When 1T-HfSe$_{2}$ in #164 (under uniaxial strain of +4.5% in the [1$\bar{1}$00] direction, other dimensions fixed) is calculated with B1WC, the calculated band gap is 1.33 eV. Measurements on unstrained HfSe2 (CdI2-type layered hexagonal, P-3m1) find a band gap of 1.22 eV (single crystal, 300 K, optical absorption).

When tetragonal VPt$_{3}$Zn$_{2}$ in #123 is calculated with BLYP, the calculated band gap is 0.00 eV.

We ran GLLB-SC on trigonal Ba$_{2}$CdS$_{3}$ in #164 and found that its calculated band gap is 3.74 eV.

We ran OFR2 on trigonal MnNi$_{3}$Ga$_{2}$ in #164 (magnetic ordering: UUD) and found that its calculated band gap is 0.00 eV.

When orthorhombic C$_{5}$H$_{3}$I$_{2}$N in #42 (under an applied pressure of 2 GPa) is calculated with r2SCAN+D3(BJ), the calculated band gap is 2.91 eV.

When orthorhombic Ta$_{3}$Au in #65 (under an applied pressure of 8 GPa) is calculated with DFT-HSE06, the calculated band gap is 0.00 eV. Experimentally, Ta3Au (A15, Pm-3n) at ambient pressure has a band gap of 0 eV (a metal, no gap).

We ran DFT-HSE06 on Sr8RuPtO12 in R-3 and found that its calculated band gap is 2.01 eV.

When rhombohedral Sc$_{3}$Y$_{2}$Ga$_{2}$N$_{7}$ in #160 (lattice fixed to that of Sc$_{3}$In$_{2}$Ga$_{2}$N$_{7}$) is calculated with GW (G0W0 from r2SCAN), the calculated band gap is 0.94 eV.

When cubic Na$_{3}$TeF in #221 is calculated with DFT-PBEsol, the calculated band gap is 2.19 eV.

We ran HSEsol on tetragonal MgZnInAl$_{2}$ in #107 and found that its calculated band gap is 0.00 eV.

When VZrCN in R3m (-1% uniaxial strain along [0001]) is calculated with DFT-r2SCAN, the calculated band gap is 0.00 eV.

We ran AK13 on monoclinic ordered GaTe$_{0.625}$Se$_{0.375}$ in #6 (ordering with Pm symmetry, 36% of pairs unlike) and found that its calculated band gap is 1.47 eV.